Computed values

dhcp palladium | r2SCAN meta-GGA (remark: doubtful) | electron-phonon coupling constant λ 0.595
In3Al2As3Sb2 in R3m, +1.5% biaxial strain in the (10-10) plane | DFT (PBEsol) | lowest optical phonon at the zone centre (negative if imaginary) 28.51 cm⁻¹
Mg2LaS3 in P-3m1 | HSE06 hybrid DFT | density of states within about 0.2 eV of the Fermi level 0.222 states/eV per atom
Ga3AlAs2P2 in #25 | DFT (PBEsol) (remark: without LO-TO splitting) | highest zone-center phonon frequency 419 cm-1
chalcopyrite zinc tin diarsenide in #122, uniaxial [001] strain of -1.6% | PBEsol+U (remark: doubtful: the gap is so narrow that the bands may be crossed or inverted) | calculated smallest direct gap 0.069 eV; vs measured: unstrained ZnSnAs2 (I-42d): band gap 0.73 eV
In3SbS2 in Immm, at 0.5 GPa | DFT (PBEsol) | lowest optical phonon at the zone centre (negative if imaginary) -28.36 cm⁻¹
Cd3HgS2Se2 in R3m, +3% biaxial strain in the (10-10) plane | DFT (PBEsol) (remark: without LO-TO splitting) | highest zone-center phonon frequency 271 cm-1
AlSnTe3 in #162 | DD-r2SCANH | calculated smallest direct gap 1.436 eV
Ti2TaGe in #225 | DFT (PBEsol) (remark: without LO-TO splitting) | highest zone-center phonon frequency 256 cm-1
Ta5Fe in #123, biaxially strained by +2.4% in the (100) plane, cell otherwise fixed | r2SCAN meta-GGA | density of states within about 0.2 eV of the Fermi level 0.914 states/eV per atom | spin polarisation near the Fermi level 5.56 % | largest spin moment on one atom 1.894 μB | energy relative to the unstrained cell 25.30 meV/atom | mean in-plane stress, positive in tension 9.416 GPa
Ag2AlGaS4 in #82 | HSE06 hybrid DFT (remark: doubtful: it includes the strain energy of another functional's geometry) | energy of mixing from AgGaS2 and AgAlS2 in the I-42d structure 0.956 meV/atom
ilmenite-type magnesium metagermanate | DD-RSH-CAM | calculated smallest direct gap 7.393 eV; vs measured: MgGeO3 (Pbca): optical gap 5.68 eV (polycrystal, 295 K, diffuse reflectance)
Ta5W2 in R-3m | EAM (force field) | bulk modulus 219 GPa
InBP2 in #26 | HSE06 hybrid DFT | calculated smallest direct gap 1.015 eV
Sc6Ru2Li3Ag in I4mm | PET-OMat-S (machine-learned potential) | bulk modulus 45 GPa
WPt in #38 | AM05 | density of states within about 0.2 eV of the Fermi level 0.570 states/eV per atom
LiCa2NTe in #123 | optB88-vdW | formation energy -1.40 eV/atom
HfPt2Te6 in #148 | vdW-DF3-opt2 (remark: doubtful: it relaxed to a cell whose proportions differ from the given one's by over 8%) | volume 27.7 Å³/atom
NbBrCl in #156, in the unit cell of VBrCl | DFT-LDA (remark: doubtful: a missing or small moment may come from starting with too little spin, or none) | density of states within about 0.2 eV of the Fermi level 0.777 states/eV per atom | mean Fermi velocity 4.126 10⁵ m/s
PbSiGe2 in #12, uniaxial [010] strain of +3% | HSEsol | volume 25.7 Å³/atom
MgAuZn2 in #119 | DFT (PBEsol) | elastic Debye temperature 226.2 K
ZrIrCoAl in #216 | HISS | density of states within about 0.2 eV of the Fermi level 0.194 states/eV per atom | spin polarisation near the Fermi level 100 % | largest spin moment on one atom 1.668 μB
Hf2MoSiC4 in #156, uniaxial [1-100] strain of +1.5% | PET-OMAD-S (machine-learned potential) | volume 13.6 Å³/atom
Nb4Se3S5 in Cm | rVV10 | formation energy -1.01 eV/atom
Sr2Au3Sn in #166 | r2SCAN+D3(BJ)-ATM+SOC | formation energy -0.66 eV/atom
Pt2CuIn in #65 | DFT (PBEsol) | bulk modulus 194 GPa
WMoRu4Cu2 in #38 | PET-OMAD-S (machine-learned potential) | volume 13.3 Å³/atom
VGa in #65 | vdW-DF-cx | bulk modulus 158 GPa
YTiWIr2 in #119 | DFT (PBEsol) (remark: without LO-TO splitting) | highest zone-center phonon frequency 285 cm-1
LaCu4In in #216, (001) plane strained biaxially by +2% | DFT (PBEsol) | lowest optical phonon at the zone centre (negative if imaginary) 97.22 cm⁻¹
Au2GaAlO4 in #51 | r2SCAN+D3(BJ)-ATM | formation energy -1.72 eV/atom
GeS2 (germanium disulphide) in #137, [100], [001] shear strain component = +3.6% | r2SCAN+rVV10 | energy relative to the unstrained cell 1.146 meV/atom | shear stress 0.439 GPa